{"formula": "orthorhombic Al5PAs3Sb", "sg": "Imm2", "xc": "DFT (PBE)", "V/N [Å^3/atom]": 24.2}
{"formula": "VO2", "sg": "I4/m", "xc": "DFT (PBE)", "V/N [Å^3/atom]": 12.1, "experimental value": "VO2 (P21/c): volume = 9.84 Å³/atom (diffraction)"}
{"formula": "tetragonal Ba2HfO4", "sg": "I4/mmm", "case": "at a pressure of 4 GPa", "xc": "DFT (PBE)", "lowest zone-centre optic mode frequency (negative when imaginary) [1/cm]": 91.49, "direction-averaged optical dielectric constant": 4.390}
{"formula": "cubic barium zirconate (BaZrO3)", "sg": "Pm-3m", "case": "using the BaTiO3 cell parameters", "xc": "WC", "calculated Eg (direct) [eV]": 3.404, "experimental value": "unstrained BaZrO3 (cubic perovskite, Pm-3m): smallest direct gap = 4.89 eV (UV-visible transmittance)"}
{"formula": "fluorite PrO2", "sg": "Fm-3m", "case": "at a pressure of 4 GPa", "xc": "PBEsol+U", "density of states within about 0.2 eV of the Fermi energy [states/eV per atom]": 1.137, "mean magnitude of the group velocity on the Fermi surface [10⁵ m/s]": 1.321, "spin polarization P close to the Fermi level [%]": 100, "highest spin moment of any atom [μ_B]": 1.473, "experimental value": "PrO2 (Fm-3m) at ambient pressure: ordered moment = 0.6 μB (for Pr, low temperature, approximate value)"}
{"formula": "MoCoNiSi3", "sg": "R3m", "case": "-0.8% biaxial strain in the (0001) plane", "xc": "DFT (PBEsol)", "V/N [Å^3/atom]": 13.3}
{"formula": "rhombohedral Ca2LaFeO6", "sg": "R-3", "case": "biaxially strained by -2.4% in the (0001) plane", "xc": "DFT (PBE)", "εzz (z normal to the (0001) plane) [%]": 1.785}
{"formula": "Y2HfTiO7", "sg": "Cm", "xc": "DFT (PBE)", "lowest zone-centre optic mode frequency (negative when imaginary) [1/cm]": 32.61}